formula  space group  case  functional  remark  result  expt.
HfNAt  Pmmn, no. 59  -  PET-MAD-S 1.6+D3(BJ) (machine-learned potential)  -  bulk modulus B 43 GPa  -
Rh-Cu compound RhCu5  Amm2, no. 38  -  LDA (VWN)  doubtful: it includes the strain energy of another functional's geometry  ΔE relative to C2/m 20.43 meV atom⁻¹  -
rubidium manganese bromide Rb2MnBr4  Fmmm, no. 69  +2% [001] uniaxial strain  BLYP  -  net magnetic moment μ 0.00 μB/atom  -
beta-lead(II) oxide  Pbcm, no. 57  under 2 GPa pressure  r2SCAN+rVV10  -  volume 18.1 A^3/atom  PbO (Pbcm) at ambient pressure: volume = 19.30 Å³/atom (diffraction)
Mg14Si5O24  Pbam  +2% biaxial strain in the (001) plane, other dimensions held  GGA-PBEsol  -  E(ε) − E(0) 8.669 meV atom⁻¹; half-trace of the in-plane stress tensor (compression negative) 6.760 GPa  -
MnFePt2Ni4  Pmm2  -  PBEsol+DMFT  -  largest long-lived d-shell local moment in the paramagnetic state 3.682 Bohr magnetons; largest unscreened (instantaneous) d-shell local moment 3.823 Bohr magnetons  -
titanium selenide Ti5Se4  I4/m, no. 87  -  SevenNet-0 (machine-learned potential)  -  volume 18.7 A^3/atom  -
InGa5B2P8  R3m  -0.8% uniaxial strain along [0001]  r²SCAN  -  computed minimum direct band gap 0.239 eV  -
Mg2V2O7 (magnesium pyrovanadate)  P-1, no. 2  +3% (001) biaxial strain  r²SCAN  -  computed E_gap 3.10 eV  -
Ni-Ag-In compound Ni2AgIn4  R-3m, no. 166  -  AM05  -  mean density of states in a window of roughly ±0.2 eV centred on EF 0.471 states/eV per atom  -
Ba4PBiS  I4mm, no. 107  -  MACE-MPA-0 (machine-learned potential)  without LO-TO splitting  highest-frequency Γ mode without LO–TO splitting 259 cm-1  -
Os2PO5  I4_1/amd, no. 141  -2% [001] uniaxial strain  PET-MAD-S 1.6 (machine-learned potential)  -  volume 11.5 A^3/atom  -
HfTiMo2Si4  Pmm2  at 4.5 GPa  GGA-PBEsol  -  mean density of states in a window of roughly ±0.2 eV centred on EF 0.418 states/eV per atom  -
SrO4  C2/c  -  LAK  -  computed E_gap 0.00 eV  -
Ni-Pt compound NiPt3  P4/nmm, no. 129  -  GGA-PBEsol  -  mean density of states in a window of roughly ±0.2 eV centred on EF 1.679 states/eV per atom; electron spin polarization in an energy window around EF -14.82 %; highest spin moment of any atom 0.592 Bohr magnetons; orbital moment of the most magnetic element 0.031 Bohr magnetons  -
Ti-Pt-Zn compound TiPt3Zn2  P4/mmm, no. 123  -  GGA-PBEsol  -  E_f -0.71 eV/atom  -
In2Al2N3Sb  R3m  -  PET-OMat-S (machine-learned potential)  without LO-TO splitting  highest-frequency Γ mode without LO–TO splitting 710 cm-1  -
SnGe4Si7  Cm, no. 8  -  DFT-LDA  doubtful: the gap is so narrow that the bands may be crossed or inverted  computed E_gap 0.13 eV  -
KNbO3 (potassium niobate)  Amm2, no. 38  -  GGA-PBEsol  -  volume 12.8 A^3/atom  volume = 12.94 Å³/atom (diffraction)
C10HgMn2O10  P-1, no. 2  +4.5% biaxial strain in (010), no Poisson relaxation  r2SCAN+rVV10  -  computed E_gap 3.08 eV  -
A15 V3Au  Pm-3n  -  GGA-PBEsol  -  volume 13.9 A^3/atom  V3Au (Pm-3m): volume = 15.57 Å³/atom (diffraction)
Zr3VC3N  R3m, no. 160  -  GGA-PBEsol  -  bulk modulus B 258 GPa  -
ZrHf2S  Cmcm  -  BEEF-vdW  -  E_f -0.73 eV/atom  -
SrCaCuN  Cmcm  -  SevenNet-l3i5 (machine-learned potential)  -  lowest optical phonon frequency at Γ (imaginary shown as negative) 60.39 cm-1  -